Computed values

- cesium rubidium bismuth sulfide (CsRbBi₂S₄) in C2, No. 5: HSE volume per atom 36.8 Å^3/atom
- Y₂Sc₂SeS₃ in Pm, No. 6: r²SCAN volume per atom 20.3 Å^3/atom
- Ta₄CuPtAl₄ intermetallic in Amm2, No. 38: r²SCAN volume per atom 15.7 Å^3/atom
- PbZrO3 in R3c: PET-OMAD-S (machine-learned potential) volume per atom 14.2 Å^3/atom [lab value: PbZrO3 (Pbam): volume 14.27 Å³/atom (100 K, diffraction)]
- Ca3Al in Pm-3m: WC volume per atom 30.8 Å^3/atom
- Ga₃AlN₃Sb in R3m, No. 160: r²SCAN volume per atom 14.8 Å^3/atom
- CaRu₂SiGe in I4mm, No. 107: optPBE-vdW volume per atom 17.8 Å^3/atom
- zincblende beryllium selenide, -2.4% (111) biaxial strain: AM05 volume per atom 16.3 Å^3/atom
- MoRuAu intermetallic in Fmm2, No. 42: MACE-MPA-0 (machine-learned potential) volume per atom 15.9 Å^3/atom
- Al₄TeSe₂S in Pm, No. 6: r2SCAN+D3(BJ) volume per atom 26.0 Å^3/atom
- RhPtNiAl₃ intermetallic in P3m1, No. 156: BEEF-vdW volume per atom 13.6 Å^3/atom
- ordered Pt₂Ge₀.₅Si₀.₅ in P4mm, No. 99: r²SCAN volume per atom 15.5 Å^3/atom
- cesium thorium bromide (Cs₂ThBr₆) in P-3m1, No. 164: PET-OMat-S (machine-learned potential) volume per atom 42.2 Å^3/atom
- copper cadmium aluminum sulfide (CuCdAlS₃) in Cm, No. 8, +2% (001) biaxial strain: optB88-vdW volume per atom 21.7 Å^3/atom
- barium copper oxide (Ba₂CuO₃) in Immm, No. 71: r²SCAN volume per atom 17.0 Å^3/atom
- ordered Mg₀.₅Zn₀.₅S in R3m, No. 160, -3% (0001) biaxial strain: PBEsol+D3(BJ) volume per atom 19.9 Å^3/atom
- gallium aluminum phosphide (GaAl₂P₃) in P6₃mc, No. 186: r2SCAN-L volume per atom 20.3 Å^3/atom
- scandium aluminum silicide (ScAl₂Si₂) in P-3m1, No. 164: r²SCAN volume per atom 18.5 Å^3/atom
- Ti₄Bi₂Sb₅As in Amm2, No. 38, -2.4% (010) biaxial strain: GGA-PBEsol volume per atom 20.4 Å^3/atom
- ZrTa₂W₃ intermetallic in P2/m, No. 10: GGA-PBEsol volume per atom 17.0 Å^3/atom
- B₃AlPSb₃ in R3m, No. 160: HSE volume per atom 18.6 Å^3/atom
- cesium sodium mercury phosphide (Cs₂Na₂HgP₂) in R-3m, No. 166: PET-OMat-S+D3(BJ) (machine-learned potential) volume per atom 34.8 Å^3/atom
- K2CaIBr3 in Cm, +1% uniaxial strain along [010]: MS0 volume per atom 36.0 Å^3/atom
- O1-NiO2 in P-3m1, -0.75% uniaxial strain along [1-100]: DFT-LDA volume per atom 8.9 Å^3/atom